DFT results

Calculations on GaS2 (Cc, no. 9) with r2SCAN+rVV10 yield a V/N of 24 Å^3/atom.

Experiment gives TlB3O5 (P212121) a volume of 12.18 Å³/atom (diffraction). With r2SCAN+rVV10, we obtain for TlB3O5 (P212121) a V/N of 12 Å^3/atom.

With DFT-r2SCAN, we obtain for Na2MnAlH6 (Fm-3m, no. 225) a V/N of 8 Å^3/atom.

Calculations on Ba4Sr2Sn3Tc3O18 (P4/mmm, no. 123) with DFT-HSE06 yield a V/N of 13 Å^3/atom.

Calculations on MnFeGe (P-3m1, no. 164) with DFT-r2SCAN yield a V/N of 13 Å^3/atom.

With DFT-r2SCAN, we obtain for KSb3S6 (C2/c, no. 15) a V/N of 26 Å^3/atom.

With r2SCAN+rVV10, we obtain for Ga2AlSbTe6 (P1, no. 1) (non-spin-polarized) a V/N of 32 Å^3/atom.

With r2SCAN+rVV10, we obtain for GdNbSiN4 (P2_1/c, no. 14) a V/N of 12 Å^3/atom.

Calculations on Y3MoN5 (Pbcn, no. 60) with DFT-r2SCAN yield a V/N of 15 Å^3/atom.

Calculations on K5SiN3 (P-4m2) with DFT-r2SCAN yield a V/N of 45 Å^3/atom.

Calculations on BiGaO3 (Pmc2_1, no. 26) with DFT-r2SCAN yield a V/N of 13 Å^3/atom.

Calculations on YAg3PdO4 (C2/m, no. 12) with DFT-r2SCAN yield a V/N of 18 Å^3/atom.

Calculations on NiSi2Sb (P2_1/m, no. 11) with r2SCAN+rVV10 yield a V/N of 18 Å^3/atom.

With r2SCAN+rVV10, we obtain for CuInXeBr4 (P3, no. 143) a V/N of 33 Å^3/atom.

With DFT-HSE06, we obtain for Fe9F31 (P1, no. 1) a V/N of 13 Å^3/atom.

With optB88-vdW, we obtain for CrVTe4 (Pnma) a V/N of 26 Å^3/atom.